First-principles data

1. stannite CZTSe: PET-OMat-S+D3(BJ) (machine-learned potential) volume 22.9 Å³ per atom; vs measured: volume = 22.93 Å³/atom (diffraction)
2. W$_2$SSe$_3$, 2D sheet: HSE06@PBE calculated band gap 2.19 eV
3. InAl$_3$O$_6$ [Cm], -1% (001) biaxial strain: PBE+D3(BJ) volume 10.5 Å³ per atom
4. Ti$_2$WNiSi$_4$ [Pm]: GGA-PBE (remark: doubtful: it includes the strain energy of another functional's geometry) formation energy -0.38 eV per atom
5. RbTlBr$_4$ [P2$_1$/c]: HSE06@PBE calculated smallest direct gap 2.012 eV
6. K4Li2AsP [Amm2], -3% biaxial strain in the (001) plane: PBE+D4 calculated band gap 0.88 eV
7. HfTiSi$_2$ [P2$_1$/m], +0.8% (001) biaxial strain: GGA-PBEsol lattice constant a 5.139 Å, lattice constant b 3.714 Å, lattice constant c 6.629 Å, density 7.417 g/cm³, mean distance to the nearest neighbour 2.529 Å, shortest distance from Ti to its first shell of neighbours 2.586 Å
8. V$_4$CP$_2$ [P$\bar{6}$2m]: GGA-PBE formation energy -0.80 eV per atom
9. Mo2Ga5 [P4/mbm]: GGA-PBEsol calculated band gap 0.00 eV
10. cubic perovskite potassium magnesium hydride, +0.75% (001) biaxial strain: r²SCAN (remark: without LO-TO splitting) highest zone-center phonon 1232 cm⁻¹
11. LaRhSi$_3$ [I4mm], shear strain of +2.4% between the [100] and [001] directions: PET-MAD-S 1.6 (machine-learned potential) lowest optical phonon at the zone centre (negative if imaginary) 113.1 cm⁻¹
12. InGa4N5 [I-4m2]: r²SCAN volume 12.2 Å³ per atom